Simulation summary

GFN1-xTB (tight binding) run on ordered Sn0.25Si0.75 (P-4m2), (001) in-plane biaxial strain of +3% finished: minimum optical phonon frequency ω_min at the Γ point (imaginary modes negative) = 78.46 cm⁻¹
r2SCAN+rVV10+SOC run on CaCdPF (P4/nmm) finished: ΔEf = -2.0 eV/atom
revPBE run on RuIrCu6Al8 (Cmmm), +1% uniaxial strain along [100] finished: atomic volume = 14 Å³/atom
PBEsol run on MgHfSi2O7 (C2), (010) in-plane biaxial strain of +2.4% finished: direction-averaged hole mass mh (harmonic mean) = 2.381 m0
HSE06@PBE run on ordered Hf0.5Zr0.5O2 (P-4m2), [001] axis strained uniaxially by +2.4% finished: theoretical smallest valence-to-conduction band gap at the same k-point = 6.452 eV
LDA run on PbHgZn3S5 (R3m) finished: electron effective mass m* = 0.61 m0
PBE run on CoCu2Al3 (P4/mmm) finished: magnetic moment = 0.1 μB/atom
PBE+D3(BJ) run on BiGaSe2Te (R3m) finished: calculated density = 7.049 g/cc, mean NN distance = 2.797 Å, lattice constant a = 4.045 Å, cell parameter along the c axis = 28.14 Å, ⟨d⟩ from the Bi site to its 6 NNs = 2.947 Å
MACE-MPA-0 (machine-learned potential) run on Hf4CrN5 (I4/m), (001) in-plane biaxial strain of -2% finished: energy relative to the unstrained structure = 13.93 meV/atom, mean in-plane normal stress in the tension-positive convention = -10.76 GPa
HSE06@PBE run on CaMg2As2 (P-3m1) finished: theoretical smallest valence-to-conduction band gap at the same k-point = 2.407 eV
PBE run on tau-AlMn finished: calculated density = 5.147 g/cc, mean NN distance = 2.615 Å, lattice constant a = 2.748 Å, cell parameter along the c axis = 3.499 Å, ⟨d⟩ from the Al site to its 12 NNs = 2.659 Å; vs observed: a = 2.77, c = 3.54 Å (τ, tetragonally distorted CsCl type); AlMn (τ (L1_0), P4/mmm): density 5.2 g/cm³
r2SCAN run on MoZrN2 (P63/mmc), on the lattice of MoRuN2 (remark: doubtful) finished: density of states N(E) averaged over approximately EF ± 0.2 eV = 0.303 states/eV per atom
rev-vdW-DF2 run on ordered K0.5Na0.5Cl (P-3m1), +1.5% (0001) biaxial strain, out-of-plane dimension fixed finished: theoretical smallest valence-to-conduction band gap at the same k-point = 4.791 eV
r2SCAN run on Os4CdB4Pb (Cmmm) (remark: doubtful: it includes the strain energy of another functional's geometry) finished: ΔEf = 0.3 eV/atom
PBE run on HfZrN2 (Pmmn), -2% biaxial strain in the (001) plane finished: density of states N(E) averaged over approximately EF ± 0.2 eV = 0.245 states/eV per atom, energy relative to the unstrained structure = 17.91 meV/atom, mean in-plane normal stress in the tension-positive convention = -12.27 GPa
PBE+D3(BJ) run on LiCH3O3 (Pna21), -0.5% biaxial strain in the (001) plane (remark: doubtful) finished: length of lattice vector b = 6.365 Å; vs observed: LiCH3O3 (Pna21): a = 9.989, b = 6.504, c = 4.856 Å (X-ray diffraction, on the paper's own axes)
PBEsol run on NiFe (P-6m2), [1-100] axis strained uniaxially by -2.4% (remark: doubtful) finished: density of states N(E) averaged over approximately EF ± 0.2 eV = 0.892 states/eV per atom
PBEsol run on RuFe6 (C2/m) finished: ΔEf = 0.1 eV/atom
PW91 run on fcc Ru finished: C44 = 244.3 GPa, Poisson's ratio from the Hill-averaged bulk and shear moduli = 0.248, vL (polycrystal) = 6.775 km s⁻¹, polycrystalline shear wave velocity = 3.924 km s⁻¹, Debye temperature ΘD from the average sound velocity = 539.4 K; vs observed: Ru (P63/mmc): longitudinal speed of sound 6.534 km/s (298 K); Ru (hcp, P63/mmc): Poisson's ratio 0.25, transverse speed of sound 3.74 km/s; Ru (hexagonal, P63/mmc): Debye temperature 600 K
PET-OMat-S+D3(BJ) (machine-learned potential) run on Rb2SnO2 (P212121), -1.5% biaxial strain in the (001) plane finished: atomic volume = 23 Å³/atom; vs observed: unstrained Rb2SnO2 (P212121): volume 24.10 Å³/atom (diffraction)
SCAN run on InGaSe2, sheet, +0.8% uniaxial strain in its plane, at right angles to a shortest lattice vector (remark: doubtful) finished: ionization potential (IP) = 6.1 eV
PBEsol run on Ga2AlAs3 (Imm2), (001) in-plane biaxial strain of +2% finished: minimum optical phonon frequency ω_min at the Γ point (imaginary modes negative) = 76.48 cm⁻¹
PBE+U run on CsVW2O9 (Cccm) finished: magnetic moment = 0.0 μB/atom
MACE-MPA-0 (machine-learned potential) run on Sc4Ir7Co (C2/m), +0.8% uniaxial strain along [001] finished: energy relative to the unstrained structure = 0.703 meV/atom, uniaxial tensile stress (negative in compression) = 1.718 GPa